Computed values

| Crystal | Symmetry | System | Functional | Remark | Result | lab value |
|---|---|---|---|---|---|---|
| ZrBa₂S₄ | I4/mmm, tetragonal | - | PBE | - | unit cell dimension a 4.999 Å; c-axis length 15.88 Å; density ρ 4.134 g cm⁻³; average nearest-neighbour interatomic distance 2.697 Å | a = 4.854, c = 15.911 Å (single crystal, 100 K, single-crystal X-ray diffraction) |
| AlCo₂Mo | Fm3̄m, cubic | uniaxial strain ε = +1.5% along [001] | LDA | - | N(E) within ~0.2 eV of EF 1.161 states/eV per atom; mean Fermi speed 2.042 10⁵ m/s; degree of spin polarisation around EF -35.10 %; maximum local spin moment 0.733 μ_B; ΔE vs. the undeformed cell -0.454 meV atom⁻¹; applied uniaxial stress (σ > 0 for tension) -0.754 GPa | - |
| Nb₂TaHfSi₈ | Imm2, orthorhombic | - | PBE | - | N(E) within ~0.4 eV of EF 0.411 states/eV per atom | - |
| hcp hafnium metal | - | - | PET-OMat-S (machine-learned potential) | - | frequency of the lowest Γ-point optical mode (negative values denote imaginary frequencies) 73.18 1/cm | - |
| TiTa₃C₄ | Pmmm, orthorhombic | +3% strain along [010], no Poisson relaxation | PW91 | doubtful: the k-mesh, or the interpolation on it, may be too coarse | N(E) within ~0.2 eV of EF 0.343 states/eV per atom | - |
| Ge3Si3N8 | Cc | -1% biaxial strain in the (100) plane | PBE | - | me* 0.38 m_0 | - |
| In₄Au | Ccce, orthorhombic | - | PBE | - | N(E) within ~0.2 eV of EF 0.376 states/eV per atom | - |
| WMoS3Se | P3m1 | -1% biaxial strain in the (0001) plane | optB88-vdW | - | atomic volume 18.7 Å³/atom | - |
| AlMn₃ | I4/mmm, tetragonal | - | PBEsol | - | atomic volume 12.0 Å³/atom | - |
| PbMnRbF₇ | Cmcm, orthorhombic | - | PBE+U | - | unit cell dimension a 6.811 Å; b 11.32 Å; c-axis length 8.497 Å | - |
| Mo2SeTe3 | P3m1 | -2% uniaxial strain along [0001] | LDA | - | ΔE vs. the undeformed cell 2.001 meV atom⁻¹; applied uniaxial stress (σ > 0 for tension) -1.288 GPa | - |
| AlGaIn₂Sb₄ | P4̄m2, tetragonal | uniaxial strain ε = +2% along [001] | r2SCAN | - | mean lateral strain ε_lat -0.637 % | - |
| RbPbI2Br | Pmmm | at 6 GPa | revTPSS | - | harmonic average of the effective mass of holes over crystal directions 0.246 m_0 | - |
| orthorhombic nickel monogermanide | Pnma, orthorhombic | +2% (001) biaxial strain, out-of-plane dimension fixed | PBEsol | - | average nearest-neighbour interatomic distance 2.346 Å; shortest center-to-vertex distance in the Ge coordination polyhedron 2.346 Å; longest Ge bond length in the first coordination shell 2.506 Å | - |
| ordered Ta₀.₅Nb₀.₅Al₃ | C2/m, monoclinic | - | PET-OMat-S (machine-learned potential) | - | frequency of the lowest Γ-point optical mode (negative values denote imaginary frequencies) 133.7 1/cm | - |
| TiZrBa₂O₆ | I4/mmm, tetragonal | in the Sr₂ZrTiO₆ lattice | PBEsol | without LO-TO splitting | top zone-centre optical mode 854 1/cm | - |